Within r2SCAN+rVV10, a Ni2Hf2Mg(100) slab [P4/mbm] (t_film = 10.8 Å) is found to have a vacuum work function of 3.94 eV.
A neutral P vacancy defect in Sc7P3 [P6_3mc] (40-site supercell, μ_Sc at the Sc-rich limit) was studied in PBEsol, where its formation energy E_f equals 0.72 eV.
A Ga substitutional on Zn in ZnAu7 [Fm-3m] (1-in-4 replacement) was studied in MS-B86bl (remark: doubtful: it includes the strain energy of another functional's geometry), where its substitutional energy equals 0.09 eV.
Within PBEsol, GdRbTe4 [P4/nbm] is found to have a volume of 34.6 Å3/atom. When it is measured, the volume is 35.29 Å³/atom (diffraction).
Within HSE06, an As substitutional on Se in Pb3S2Se [C2/c] (1-in-6 replacement) (remark: doubtful) is found to have a substitutional energy of 1.88 eV.
Within PBEsol, a F substitutional on O in Al3La9O2 [P-3m1] (1-in-4 replacement) is found to have a density of states within about 0.4 eV of the Fermi energy of 0.973 states/eV per atom.
Within PBEsol, a Ti substitutional on vanadium in CoIr2V [P4/mmm] (1-in-8 replacement) is found to have a substitutional energy of -0.89 eV.
an ordered Ba2.5Ca0.5Mg2(101) slab [P4/mmm] (t_film = 4.2 Å) was studied in r2SCAN+SOC (remark: doubtful: it includes the strain energy of another functional's geometry), where its γ_surf equals 0.52 J/m2.